First-principles data

CdIn₂GeN₄ in I-42m, on the lattice of ZnIn2GeN4 by r²SCAN+rVV10+SOC → computed band gap 0.8 eV
NaScMnCl6 in P312 by DFT-r2SCAN → magnetic moment 0.6 μB/atom
Ag₂HfZn₃ in P4/mmm, on the lattice of Mg2HfZn3 by DFT-HSE06 → density of states within about 0.2 eV of the Fermi level 0.428 states/eV per atom
Ba₃InO in Pm-3m by BEEF-vdW → volume 34 Å³/atom
ordered ZnS₀.₂₅Se₀.₅Te₀.₂₅ in P-4m2 by DFT-r2SCAN → hole mass (harmonic mean over directions) 0.306 m_e, shear modulus (Hill average) 29.57 GPa, Young's modulus (Hill average) 76.78 GPa, elastic constant C11 111.8 GPa, elastic constant C12 29.23 GPa
SrSnHgO₂Br₂ in Cm by PBEsol+D3(BJ) (remark: doubtful: it includes the strain energy of another functional's geometry) → formation energy -1.6 eV/atom
ordered Ga₀.₇₅Al₀.₂₅P in P-43m by DFT-r2SCAN → lattice constant a 5.456 Å, density 3.680 g/cm³, mean distance to the nearest neighbour 2.362 Å
CuSn in P2₁/m by DFT-r2SCAN → volume 18 Å³/atom [measured: CuSn (P63/mmc): volume = 19.33 Å³/atom (diffraction)]